Computed values

DFT (r2SCAN) run on trigonal Li2BaSr(PO4)2 (P-3) finished: density = 3.90 g/cm³, energy above competing phases = 6 meV/atom, cohesive energy = 5.54 eV/atom
r2SCAN+D4 run on triclinic BiAsI3Br3 (P-1) finished: density = 4.89 g/cm³
DFT (PBE) run on monoclinic LiLu4RhSi4 (P21/m) finished: volume = 19.0 Å³ per atom
r2SCAN+rVV10 run on hexagonal Ca2Bi (P-62m) finished: formation energy = -0.85 eV per atom
r2SCAN+U run on monoclinic Al2CrBO6 (P21) finished: largest atomic moment = 2.32 μB, magnetisation = 0.00 T, lead of parallel spins over the best other order = -1.8 meV per magnetic atom
DFT (r2SCAN) run on EuCO2Cl (C2/m) finished: volume = 15.5 Å³ per atom
hybrid DFT (HSE06) run on Li5Ga2Al3O10 (R3m) finished: computed band gap = 6.29 eV
DFT (r2SCAN) run on tetragonal K3U4O12 (P4mm) finished: formation energy = -3.21 eV per atom
DFT (PBE) run on hexagonal YPdAl finished: formation energy = -0.88 eV per atom
DFT (PBE) run on rhombohedral Y2Cu6Be9Al2 (R-3m) finished: bulk modulus = 111 GPa
r2SCAN+rVV10 run on LiMn2Br6 (P1) finished: magnetic moment = 1.00 μB per atom
DFT (r2SCAN) run on orthorhombic TlCuTe (Pnma) finished: volume = 27.6 Å³ per atom
DFT (r2SCAN) run on LiOsO4 (C2/m) finished: density = 6.66 g/cm³, energy above competing phases = 69 meV/atom, cohesive energy = 4.82 eV/atom
r2SCAN+U run on orthorhombic Sr2CoCrO5 (Ima2) finished: formation energy = -2.38 eV per atom
DFT (r2SCAN) run on TlF-II finished: magnetic moment = 0.00 μB per atom
DFT (r2SCAN) run on hexagonal Ba3Zn2Ga4 (P-62m) finished: formation energy = -0.44 eV per atom
r2SCAN+rVV10 run on cubic K2TcBr6 (Fm-3m) finished: magnetic moment = 0.00 μB per atom
the Bethe-Salpeter equation (on r2SCAN's bands) run on hexagonal AcHCl2 (P63/mmc) finished: binding energy of the lowest singlet exciton by the Bethe-Salpeter equation = 1.237 eV, height of the first bright exciton above the lowest singlet = 37 meV, total oscillator strength of the first bright exciton = 7.67 per nm³, best-polarised oscillator strength of the first bright exciton = 11.5 per nm³, height of the lowest singlet exciton above the lowest triplet = 392.7 meV
PBE0 run on SrMgF4 (Cmc21) finished: magnetic moment = 0.00 μB per atom
r2SCAN+rVV10 run on tetragonal BaSe3 (P-421m) finished: volume = 28.2 Å³ per atom; vs experiment: volume 28.15 Å³/atom (diffraction)
DFT (r2SCAN) run on CeCoP (P63/mmc) finished: largest atomic moment = 0.79 μB, magnetisation = 0.02 T, size of the spin polarisation at Fermi level = 64 %
hybrid DFT (HSE06) run on α-BeO finished: computed band gap = 9.64 eV; vs experiment: band gap 10.63 eV (wurtzite, 77 K, direct)
DFT (r2SCAN) run on anti-Ruddlesden–Popper Ba4As2O (I4/mmm) finished: electronic permittivity by r2SCAN = 7.67
DFT (r2SCAN) run on orthorhombic UNb2O7 (Cmcm) finished: formation energy = -3.13 eV per atom
DFT (PBE) run on orthorhombic Sc6NiSi3 (Cmcm), no spin finished: volume = 19.1 Å³ per atom
DFT (r2SCAN) run on cubic HfFe5 (F-43m) finished: magnetic moment = 1.95 μB per atom
r2SCAN+U+rVV10 run on MnFeO2(OH)2 (P1) finished: volume = 9.2 Å³ per atom
r2SCAN+rVV10 run on Hg3O2(SO4) (P-1) finished: computed least direct gap = 1.33 eV
r2SCAN+U run on NiPtO3 (Cmmm) finished: volume = 10.5 Å³ per atom
DFT (r2SCAN) run on Ni2MnAl (Fm-3m) finished: density = 6.91 g/cm³, energy above competing phases = -14 meV/atom, cohesive energy = 4.53 eV/atom, states at Fermi level = 0.77 per eV per atom
r2SCAN+U run on MnVO4 (Pc) finished: density = 4.66 g/cm³
DFT (r2SCAN) run on cubic La3RuTl (Pm-3m) finished: computed band gap = 0.00 eV